Formula & Space group & Functional & Result & expt. \\
\hline
cubic Co2AlSi & Fm-3m & r2SCAN & magnetization 0.33 T; spin polarization ratio at the Fermi level 56 % & - \\
triclinic FeNi4Ru & P-1 & r2SCAN & magnetization 1.09 T; spin polarization ratio at the Fermi level -40 % & - \\
orthorhombic K3CrS4 & Fmm2 & r2SCAN+rVV10 & magnetization 0.054 T; spin polarization ratio at the Fermi level 100 % & - \\
orthorhombic Rb2VO(P2O7) & Pnma & r2SCAN+U & magnetization 0.054 T & - \\
tetragonal Ni2Rh4IrPt & P4/mmm & r2SCAN & magnetization 0.43 T; spin polarization ratio at the Fermi level -14 % & - \\
rhombohedral Cr2Fe3Ge2 & R3m & r2SCAN & magnetization 0.98 T; spin polarization ratio at the Fermi level -20 % & - \\
monoclinic FeNi4Ir2 & C2/m & r2SCAN & magnetization 1.01 T; spin polarization ratio at the Fermi level -38 % & - \\
Fe5Zn2Al & I4/mmm & r2SCAN & magnetization 1.48 T; spin polarization ratio at the Fermi level -50 % & - \\
MnTi3Te6 & R-3 & r2SCAN & magnetization 0.13 T; spin polarization ratio at the Fermi level -84 % & - \\
Yb3Cu2O4Br2 & I4/mmm & r2SCAN+rVV10 & magnetization 0.064 T; spin polarization ratio at the Fermi level -92 % & - \\
monoclinic UZrSe4 & C2/m & r2SCAN+rVV10 & magnetization 0.14 T; spin polarization ratio at the Fermi level 100 % & - \\
monoclinic Tl2VI4Br2 & C2/m & r2SCAN+U+rVV10 & magnetization 0.038 T & - \\
triclinic Rb2AgEuF6 & P-1 & r2SCAN & magnetization 0.37 T & - \\
tetragonal FeNi2GaN & P4/mmm & r2SCAN & magnetization 0.48 T; spin polarization ratio at the Fermi level 7 % & - \\
tetragonal NiMnN2 & I-42d & r2SCAN & magnetization 0.28 T; spin polarization ratio at the Fermi level 95 % & - \\
EuSnBr4 & R-3m & r2SCAN+rVV10 & magnetization 0.39 T; spin polarization ratio at the Fermi level 77 % & - \\
Fe2IrZn & P4/mmm & r2SCAN & magnetization 1.45 T; spin polarization ratio at the Fermi level -30 % & - \\
hexagonal MnNb4S8 & P6_3/mmc & r2SCAN & magnetization 0.18 T; spin polarization ratio at the Fermi level 31 % & saturation moment per atom = 0.3231 μB (2H-NbS2 intercalate with 2a x 2a Mn superstructure, single crystal, 2 K, SQUID-VSM magnetometry) \\
hexagonal ZrNiAuAl & P6_3mc & r2SCAN & magnetization 0.039 T; spin polarization ratio at the Fermi level 40 % & - \\
cubic Rb4Cu3HgF12 & Im-3m & r2SCAN+U & magnetization 0.039 T & - \\
monoclinic K2PbNpCl8 & P2/m & r2SCAN+rVV10 & magnetization 0.10 T & - \\
tetragonal Ti4FeIr5 & P4/mmm & r2SCAN & magnetization 0.28 T; spin polarization ratio at the Fermi level -15 % & - \\
tetragonal YHfGe & I4/mmm & r2SCAN & magnetization 0.22 T; spin polarization ratio at the Fermi level -2 % & - \\
orthorhombic Cr3Rh5 & Cmmm & r2SCAN & magnetization 0.17 T; spin polarization ratio at the Fermi level 11 % & - \\